Simulation summary

chromium gallium carbide MAX phase (P63/mmc), treated as non-magnetic by DFT (r2SCAN) -> density 7.09 g/cm³, cohesive energy 4.37 eV/atom, states at Fermi level 0.693 per eV per atom [lab value: Cr2GaC (P63/mmc): density = 6.81 g/cm³ (theoretical density from lattice parameters)]
Ca13Ni6 (Im-3) by DFT (r2SCAN) -> energy of formation 0.0 eV per atom
KNa(NO3)2 (R-3) by DFT (r2SCAN) -> density 2.17 g/cm³, energy above competing phases 10 meV/atom, cohesive energy 3.87 eV/atom
SrCu2O2 (I41/amd) by DFT (r2SCAN) -> density 5.61 g/cm³, energy above competing phases 29 meV/atom, cohesive energy 4.58 eV/atom [lab value: density = 5.51 g/cm³ (single crystal, direct density measurement)]
monoclinic scandium(III) oxide by hybrid DFT (HSE06) -> computed least direct gap 5.55 eV, density 4.15 g/cm³, energy above competing phases 80 meV/atom [lab value: density = 4.163 g/cm³ (monoclinic); Sc2O3 (Ia-3): band gap = 5.9 eV (single crystal)]
RbZnScTe3 (Cmcm) by r2SCAN+rVV10 -> energy of formation -1.2 eV per atom
RbLaSe2 (R-3m) by hybrid DFT (HSE06) -> volume 34 Å³ per atom [lab value: volume = 33.60 Å³/atom (153 K, diffraction)]
IrVO4 (Pnc2) by DFT (r2SCAN) -> volume 10 Å³ per atom
Ag2O3 (disilver trioxide) (Fdd2) by DFT-PBE -> net moment 0.0 μB per atom
AgZnI3 (Cm) by r2SCAN+rVV10 -> density 5.31 g/cm³, energy above competing phases 19 meV/atom, cohesive energy 2.33 eV/atom
Pb2ZnMoO6 (Cm) by hybrid DFT (HSE06) -> computed least direct gap 3.28 eV
CrSbS (P213) by DFT (r2SCAN) -> density 5.67 g/cm³, cohesive energy 3.47 eV/atom
matlockite-type strontium fluoride iodide by hybrid DFT (HSE06) -> volume 29 Å³ per atom
Sm4Mg13Ni4Cd3 (P2/m) by DFT (r2SCAN) -> volume 21 Å³ per atom
SrIr3Ge2 (P6/mmm) by DFT (r2SCAN) -> net moment 0.0 μB per atom
Hg2TeAt2 (P3) by r2SCAN+rVV10 -> volume 42 Å³ per atom